compound  space group  functional  result  experiment
MnCrF5  C2/c  r2SCAN  average volume per atom 12.8 Å³ per atom  volume 13.26 Å³/atom (diffraction)
Co2As  Amm2  r2SCAN  max. atomic moment 1.62 μB; volume magnetization μ_0M 0.00 T; magnitude of the spin polarization at the Fermi level 0.0 %; E(lowest non-FM order) − E(FM) -16 meV per magnetic atom  -
Ac2MnFeO6  C2/m  r2SCAN+U  max. atomic moment 3.90 μB; volume magnetization μ_0M 0.00 T; E(lowest non-FM order) − E(FM) -75.5 meV per magnetic atom  -
NaMoS2  P-1  HSEsol  net magnetization 0.00 μB/atom  -
KPmF4  P4/mmm  r2SCAN  density ρ 4.47 g cm⁻³; decomposition energy ΔE_d (compound minus competing phases) 32 meV/atom  -
rhombohedral FeF3  -  HSE06  net magnetization 0.00 μB/atom  -
LiBiPoI2  R3m  optB86b-vdW  average volume per atom 36.6 Å³ per atom  -
Y2Te3  C2/m  r2SCAN+rVV10  net magnetization 0.00 μB/atom  -